Simulation summary

Crystal	Symmetry	Case	Functional	Result	measured
rhombohedral HfNi2Sb2Sr	R3m	-1% [1-100] uniaxial strain	DFT (PBEsol)	unit cell dimension a 4.292 angstrom; c-axis length 23.95 angstrom; volumetric mass density 8.125 g/cm3; average nearest-neighbor distance 2.586 angstrom; d_min(Ni–first shell) 2.382 angstrom; distance from Ni to its farthest first-shell neighbor 2.658 angstrom	-
monoclinic N8NbTi7	C2/m	-	DFT (PBEsol)	unit cell dimension a 19.63 angstrom; unit-cell edge length b 2.985 angstrom; c-axis length 5.179 angstrom; volumetric mass density 5.931 g/cm3; average nearest-neighbor distance 2.100 angstrom; lattice parameter β (conventional cell) 94.97 °	-
orthorhombic Ag3Bi2Co3In2	Pmm2	-	DFT (PBEsol)	unit cell dimension a 4.429 angstrom; unit-cell edge length b 5.317 angstrom; c-axis length 8.077 angstrom; volumetric mass density 10.02 g/cm3; average nearest-neighbor distance 2.549 angstrom	-
hexagonal tungsten disulphide	P63/mmc	under biaxial strain of +3% in the (0001) plane	PBE+D3(BJ)	unit cell dimension a 3.248 angstrom; c-axis length 12.02 angstrom; volumetric mass density 7.499 g/cm3; average nearest-neighbor distance 2.428 angstrom; d_min(W–first shell) 2.428 angstrom; distance from W to its farthest first-shell neighbor 2.428 angstrom	unstrained WS2 (tungstenite, P63/mmc): a = 3.154, c = 12.362 Å; unstrained WS2 (tungstenite, hexagonal, P63/mmc): density 7.733 g/cm³ (299 K, X-ray cell volume)
Sc3Zn2CdGa3O12	Cm	-2% uniaxial strain along [010]	DFT (PBEsol)	unit cell dimension a 5.768 angstrom; unit-cell edge length b 9.706 angstrom; c-axis length 8.847 angstrom; volumetric mass density 5.358 g/cm3; average nearest-neighbor distance 1.974 angstrom; d_min(Zn–first shell) 1.939 angstrom	-
tetragonal gold monoiodide	P42/ncm	-	r²SCAN+D3(BJ)	unit cell dimension a 4.301 angstrom; volumetric mass density 8.309 g/cm3	a = 4.35 Å (AuI type, tetragonal), density 8.25 g/cm³ (tetragonal)
rhombohedral CuO2Zn	R-3m	under 12 GPa	DFT (PBEsol)	unit cell dimension a 2.942 angstrom; c-axis length 14.36 angstrom; volumetric mass density 7.449 g/cm3; average nearest-neighbor distance 2.077 angstrom	-
orthorhombic Al7Cr5Lu	Imm2	-	DFT (PBE)	unit cell dimension a 5.048 angstrom; unit-cell edge length b 8.723 angstrom; c-axis length 8.819 angstrom	-
trigonal Ga3InS3Se	P3m1	-	PBE+D3(BJ)	unit cell dimension a 3.703 angstrom; c-axis length 15.79 angstrom; volumetric mass density 4.419 g/cm3; average nearest-neighbor distance 2.426 angstrom; d_min(In–first shell) 2.497 angstrom; distance from In to its farthest first-shell neighbor 2.619 angstrom	-
rhombohedral Bi5GaIn4	R3m	-	DFT (PBE)	unit cell dimension a 4.792 angstrom; c-axis length 58.69 angstrom; volumetric mass density 6.719 g/cm3; average nearest-neighbor distance 2.914 angstrom; d_min(Bi–first shell) 2.803 angstrom; distance from Bi to its farthest first-shell neighbor 2.970 angstrom	-
hexagonal C6Co9Gd2	P6/mmm	-	PBE+U	unit cell dimension a 5.013 angstrom; c-axis length 8.246 angstrom	-
rhombohedral Li2NbO6Ta	R3	+2.4% [11-20] uniaxial strain	DFT (PBEsol)	unit cell dimension a 5.156 angstrom; c-axis length 13.71 angstrom; volumetric mass density 5.975 g/cm3; average nearest-neighbor distance 1.935 angstrom; d_min(Ta–first shell) 1.902 angstrom; distance from Ta to its farthest first-shell neighbor 2.102 angstrom	-
tetragonal Pb4Se5Sn	I4/mmm	-	DFT (PBE)	unit cell dimension a 4.376 angstrom; c-axis length 30.95 angstrom; volumetric mass density 7.522 g/cm3; average nearest-neighbor distance 3.071 angstrom; d_min(Pb–first shell) 3.074 angstrom; distance from Pb to its farthest first-shell neighbor 3.142 angstrom	-
WMoO6	P21	+2.25% uniaxial strain along [100]	r2SCAN meta-GGA	unit cell dimension a 4.020 angstrom; volumetric mass density 5.626 g/cm3; average nearest-neighbor distance 1.783 angstrom; d_min(W–first shell) 1.757 angstrom; distance from W to its farthest first-shell neighbor 2.267 angstrom	-
rhombohedral Cd4S3Se	R-3m	under 1.5 GPa	DFT (PBE)	unit cell dimension a 3.906 angstrom; c-axis length 38.35 angstrom; volumetric mass density 6.144 g/cm3; average nearest-neighbor distance 2.754 angstrom; mean distance between the cadmium site and the 6 closest atoms 2.764 angstrom	-
cubic AgLi2Sb	F-43m	-	r2SCAN meta-GGA	unit cell dimension a 6.601 angstrom; volumetric mass density 5.623 g/cm3; average nearest-neighbor distance 2.858 angstrom	a = 6.583 Å (diffraction)
BrMoTe4	-	isolated sheet, uniaxial strain of +2% in the sheet plane, transverse to the shortest primitive vector	DFT (PBEsol)	unit cell dimension a 6.766 angstrom; unit-cell edge length b 16.02 angstrom; average nearest-neighbor distance 2.748 angstrom; thickness t measured between outermost atomic centres 4.488 angstrom; d_min(Te–first shell) 2.695 angstrom; distance from Te to its farthest first-shell neighbor 2.926 angstrom	-
tetragonal BiCoS3	P4mm	+1% [001] uniaxial strain	DFT (PBEsol)	unit cell dimension a 4.043 angstrom; volumetric mass density 6.231 g/cm3; average nearest-neighbor distance 2.302 angstrom; d_min(Bi–first shell) 2.821 angstrom; distance from Bi to its farthest first-shell neighbor 3.024 angstrom; ⟨ε⊥⟩ -0.441 %	-
WReTe4	P-6m2	at 4 GPa	rev-vdW-DF2	unit cell dimension a 3.498 angstrom; c-axis length 13.30 angstrom; volumetric mass density 10.37 g/cm3; average nearest-neighbor distance 2.704 angstrom; mean distance between the rhenium site and the 6 closest atoms 2.686 angstrom	-
alpha-titanium	P63/mmc	-	DFT (PBEsol)	unit cell dimension a 2.896 angstrom; c-axis length 4.578 angstrom; volumetric mass density 4.780 g/cm3; average nearest-neighbor distance 2.835 angstrom; d_min(Ti–first shell) 2.835 angstrom; distance from Ti to its farthest first-shell neighbor 2.896 angstrom	a = 2.95, c = 4.683 Å (α, hcp), density 4.55 g/cm³ (given as specific gravity)
orthorhombic Br3Cl3Cs2Tl2	Fmm2	+1.6% [010] uniaxial strain	r2SCAN meta-GGA	unit cell dimension a 11.15 angstrom; unit-cell edge length b 11.86 angstrom; c-axis length 11.42 angstrom; volumetric mass density 4.490 g/cm3; average nearest-neighbor distance 2.959 angstrom; d_min(Cl–first shell) 2.609 angstrom	-
orthorhombic MnTe2Zn	Pnnm	-	DFT-LDA	unit cell dimension a 5.372 angstrom; unit-cell edge length b 7.287 angstrom; c-axis length 4.174 angstrom; volumetric mass density 7.632 g/cm3; average nearest-neighbor distance 2.694 angstrom; shortest Zn nearest-neighbor distance 2.686 angstrom	-
In2SeS	R3m	-	PBE+D3(BJ)	unit cell dimension a 3.960 angstrom; c-axis length 24.53 angstrom; volumetric mass density 5.094 g/cm3; average nearest-neighbor distance 2.598 angstrom; d_min(In–first shell) 2.555 angstrom; distance from In to its farthest first-shell neighbor 2.794 angstrom	-
W2S3Te	Imm2	-	PBE+D3(BJ)	unit cell dimension a 3.234 angstrom; unit-cell edge length b 25.82 angstrom; c-axis length 5.559 angstrom; volumetric mass density 8.460 g/cm3; average nearest-neighbor distance 2.458 angstrom; d_min(S–first shell) 2.393 angstrom	-
Al3B3N5P	P3m1	-	rev-vdW-DF2	unit cell dimension a 2.981 angstrom; c-axis length 20.68 angstrom; volumetric mass density 2.236 g/cm3; average nearest-neighbor distance 1.723 angstrom	-
monoclinic GeNi2Pt2Si3	Pm	-	DFT (PBE)	unit cell dimension a 5.451 angstrom; unit-cell edge length b 3.502 angstrom; c-axis length 5.943 angstrom; volumetric mass density 9.726 g/cm3; average nearest-neighbor distance 2.350 angstrom; lattice parameter β (conventional cell) 90.37 °	-
monoclinic Ge2N8SiSn3	Pm	-0.75% [100] uniaxial strain	DFT (PBE)	unit cell dimension a 8.209 angstrom; unit-cell edge length b 3.254 angstrom; c-axis length 8.318 angstrom; volumetric mass density 5.376 g/cm3; average nearest-neighbor distance 1.896 angstrom; d_min(N–first shell) 1.748 angstrom	-
GaB5P6	Cm	+0.75% biaxial strain in the (001) plane	DFT (PBE)	unit cell dimension a 17.47 angstrom; unit-cell edge length b 3.314 angstrom; c-axis length 5.488 angstrom; volumetric mass density 3.237 g/cm3; average nearest-neighbor distance 2.006 angstrom; d_min(P–first shell) 1.935 angstrom	-
rhombohedral ClHg2N	R3m	under 2 GPa	DFT (PBE)	unit cell dimension a 3.865 angstrom; c-axis length 21.24 angstrom; volumetric mass density 8.168 g/cm3; average nearest-neighbor distance 2.317 angstrom; mean distance between the chlorine site and the 4 closest atoms 2.819 angstrom	-
LaAgSb2	P4/nmm	-	DFT (PBEsol)	unit cell dimension a 4.377 angstrom; c-axis length 10.65 angstrom; volumetric mass density 7.977 g/cm3; average nearest-neighbor distance 3.004 angstrom	a = 4.391, c = 10.848 Å (tetragonal ZrCuSi2-type, powder XRD)
HfTiZr2S8	C222	-	DFT (PBE)	unit cell dimension a 7.091 angstrom; unit-cell edge length b 11.11 angstrom; c-axis length 7.094 angstrom; volumetric mass density 3.954 g/cm3; average nearest-neighbor distance 2.477 angstrom	-
monoclinic NiPt	P2	+0.8% [001] uniaxial strain	DFT (PBE)	unit cell dimension a 4.583 angstrom; unit-cell edge length b 5.359 angstrom; c-axis length 4.667 angstrom; volumetric mass density 15.57 g/cm3; average nearest-neighbor distance 2.619 angstrom; d_min(Ni–first shell) 2.602 angstrom	-